Calculated properties

PBEsol predicts that Ti2ZrHfO8 [C2/m, no. 12] (+1% biaxial strain parallel to (100), zero out-of-plane strain) (remark: doubtful) has an electron effective mass of 0.98 m_e.
PBEsol predicts that LaAlO3 [P63/mmc] has a total-energy difference E − E_I4/mcm of 274.4 meV/atom.
PBEsol predicts that mercuric telluride (HgTe) [P63/mmc, no. 194] has a volume of 33.5 Å3/atom. In the lab, HgTe (F-43m) shows a volume of 34.01 Å³/atom (diffraction).
PBEsol gives SnTi2SiO8 [Pmmm, no. 47] a speed of sound (shear waves, polycrystal) of 4.722 km/s and a Debye temperature derived from elastic moduli of 721.3 K.
PBEsol gives Cd3Mg [Pm-3m, no. 221] a bulk modulus B of 57 GPa. In experiments on Cd3Mg (P63/mmc), the bulk modulus is 40.1 GPa (Voigt average from measured stiffnesses).
r²SCAN predicts that TiTa5Ru6 [P2/m] (at 3 GPa) has a density of states N(E) averaged over approximately EF ± 0.4 eV of 0.556 states/eV per atom.
PBE gives Ga3In4P2As5 [R3m, no. 160] (under biaxial strain of -1.2% in the (0001) plane) a volume of 25.8 Å3/atom.
PET-OMat-S (machine-learned potential) gives Mo6NbTa [P4/mmm, no. 123] an elastic stiffness coefficient c11 of 135.8 GPa, an elastic stiffness coefficient c12 of 411.1 GPa, an elastic stiffness coefficient c13 of 139.7 GPa, an elastic stiffness coefficient c33 of 351.8 GPa and an elastic stiffness coefficient c44 of 25.08 GPa.
LDA predicts that an isolated sheet of tin(IV) sulfide (SnS2) has a softest optical mode frequency at q = 0 (negative if unstable) of 197.4 cm⁻¹.
HSE06@PBE predicts that CdPbSSe [R3m, no. 160] (under biaxial strain of +2% in the (11-20) plane) has a calculated Eg^dir of 1.475 eV.
PBE predicts that an isolated sheet of CrVCl6 (+0.5% in-plane uniaxial strain perpendicular to the shortest lattice vector) has an EA of 5.90 eV.
SevenNet-0 (machine-learned potential) predicts that Cs2FCl [P4/mbm] (remark: without LO-TO splitting) has a top zone-centre optical mode of 199 cm⁻¹.